DFT results

| Formula | Functional | Theoretical smallest direct gap [eV] | expt. |
|---|---|---|---|
| t-Se | DFT-HSE06 | 1.179 | smallest direct gap 1.95 eV (at an unstated temperature) |